Simulation summary

rock-salt ScP (space group Fm-3m, cubic) by r2SCAN => volume 19 Å³/atom [experiment: volume 18.74 Å³/atom (diffraction)]
Ga3AlP2As2 (space group Fmm2), +1.5% biaxial strain in the (100) plane by HSE06 => theoretical band gap 1.8 eV
IrCoTa<sub>2</sub>Si<sub>2</sub> (space group P-4m2, tetragonal) by PBE0 => theoretical smallest direct gap 2.434 eV
ordered Ba<sub>0.8</sub>Ca<sub>0.2</sub>Te (space group R-3m, rhombohedral), +3% biaxial strain in the (0001) plane by HSE06 => theoretical smallest direct gap 2.753 eV, energy relative to the unstrained cell 11.22 meV/atom, mean in-plane stress, positive in tension 1.400 GPa
Cd<sub>2</sub>SrN<sub>2</sub> (space group P-3m1, trigonal) by PET-MAD-S 1.6 (machine-learned potential) => formation energy -0.2 eV/atom
2H-ZnS, +3% biaxial strain in the (11-20) plane by GW (G0W0@LDA) => theoretical band gap 3.0 eV [experiment: unstrained ZnS (2H, P63mc): band gap 3.91 eV (2 K, gap at Gamma)]
Ni<sub>2</sub>FeTi (space group I4/mmm, tetragonal), on the lattice of TiFePt2 by PBEsol (remark: doubtful) => magnetic moment 0.6 μB/atom
Mo<sub>5</sub>MgTe<sub>8</sub> (space group F-43m, cubic) by B1WC => volume 26 Å³/atom
NbS<sub>2</sub> (space group R-3m, rhombohedral) by r²SCAN+D3(BJ) => lattice constant a 3.370 Å, lattice constant c 18.13 Å, density 4.387 g/cm³, mean distance to the nearest neighbour 2.473 Å [experiment: NbS2 (R3m): density 4.54 g/cm³]
ReW<sub>2</sub>S<sub>3</sub>Se<sub>3</sub> (space group Cm, monoclinic) by PBEsol (remark: doubtful: it includes the strain energy of another functional's geometry) => formation energy -0.6 eV/atom
Ag<sub>5</sub>MgSr (space group I-4m2, tetragonal), +0.5% biaxial strain in the (001) plane by PET-MAD-S 1.6 (machine-learned potential) => volume 21 Å³/atom
CrAgRb<sub>2</sub>I<sub>6</sub> (space group P-3m1, trigonal), spins alternating (10-10) planes by r2SCAN => density 4.481 g/cm³, mean distance to the nearest neighbour 3.021 Å
Rh<sub>5</sub>Pd<sub>3</sub>Cr (space group Imm2, orthorhombic) by SevenNet-l3i5 (machine-learned potential) (remark: without LO-TO splitting) => highest zone-center phonon 212 cm-1
Al<sub>3</sub>Ga<sub>2</sub>InAs<sub>6</sub> (space group P3m1, trigonal), +1.6% uniaxial strain along [11-20], other dimensions held by optB86b-vdW => theoretical band gap 0.5 eV
BiGa2AlN4 (space group Fmm2) by HSE06 => volume 13 Å³/atom
Ag<sub>3</sub>K<sub>3</sub>SbAs (space group R3m, rhombohedral), at 1.5 GPa by PBEsol => onset of strong absorption (10 per μm) 1.572 eV, reflectance at 589 nm 47.13 %, refractive index at 589 nm 4.364, extinction coefficient at 589 nm 2.061, refractive index at 193 nm 1.175, extinction coefficient at 193 nm 1.218
Ba3NbFe2S9 (space group P-3m1), at 1 GPa by HSE06 => volume 22 Å³/atom
CdMg<sub>2</sub>GeS<sub>4</sub> (space group Cm, monoclinic) by r²SCAN+rVV10 => theoretical band gap 0.0 eV
BiHf<sub>2</sub>As (space group R-3m, rhombohedral) by r2SCAN => density 11.73 g/cm³, mean distance to the nearest neighbour 2.748 Å, lattice constant a 3.963 Å, lattice constant c 20.02 Å, mean distance from the Hf site to its 3 nearest neighbours 2.651 Å
Sc<sub>2</sub>Sr<sub>4</sub>C (space group I4<sub>1</sub>/amd, tetragonal), at 1.5 GPa by PET-MAD-S 1.6 (machine-learned potential) => volume 33 Å³/atom
CoCdC<sub>4</sub>N<sub>4</sub>Se<sub>4</sub> (space group I-4, tetragonal) by MACE-MPA-0 (machine-learned potential) (remark: doubtful: it relaxed to a cell whose proportions differ from the given one's by over 8%; without LO-TO splitting) => highest zone-center phonon 2139 cm-1
1T-GeS2 (space group P-3m1) by r²SCAN+D3(BJ) => density 3.858 g/cm³, mean distance to the nearest neighbour 2.401 Å, lattice constant a 3.405 Å, lattice constant c 5.862 Å, shortest distance from Ge to another atom 2.401 Å [experiment: GeS2 (orthorhombic, Fdd2): density 2.94 g/cm³ (single crystal)]
In<sub>4</sub>PdNi<sub>3</sub>Sr<sub>4</sub> (space group Pm, monoclinic), -1% biaxial strain in the (010) plane by r2SCAN (remark: doubtful) => energy relative to the unstrained cell 1.312 meV/atom
Ga2Al3B3P8 (space group P-6m2) by rev-vdW-DF2 => reflectance at 589 nm 42.66 %, refractive index at 589 nm 2.858, extinction coefficient at 589 nm 2.248, refractive index at 193 nm 1.304, extinction coefficient at 193 nm 2.655
GeSi<sub>11</sub> (space group P31m, trigonal) by LDA (remark: doubtful: it includes the strain energy of another functional's geometry) => formation energy 0.0 eV/atom
C6H12AgN2O8 (space group P-1, triclinic), -2.4% biaxial strain in the (001) plane by HSE06+D3(BJ) => density of states within about 0.4 eV of the Fermi level 0.096 states/eV per atom
Fe<sub>3</sub>Co<sub>5</sub> (space group Pmmm, orthorhombic) by PET-OMat-S (machine-learned potential) => bulk modulus 173 GPa
ordered In<sub>0.125</sub>Ga<sub>0.375</sub>Al<sub>0.5</sub>As (space group C2, monoclinic), at 1.5 GPa by r2SCAN => electron effective mass 0.17 m_e
ordered Ga<sub>0.75</sub>Al<sub>0.25</sub>Te<sub>0.25</sub>Se<sub>0.75</sub> (space group P3m1, trigonal) by r²SCAN+D3(BJ) => volume 26 Å³/atom
monoclinic PbSbSe2I (space group C2/m, monoclinic) by HSE06 => shortest distance from I to its first shell of neighbours 3.177 Å, longest distance from I to its first shell of neighbours 3.177 Å
CrIr7 (space group Fm-3m) by r2SCAN (remark: doubtful) => lowest optical phonon at the zone centre (negative if imaginary) 103.0 cm⁻¹
Nb<sub>2</sub>Ta<sub>4</sub>C<sub>3</sub> (space group P3m1, trigonal) by HSE06 => volume 14 Å³/atom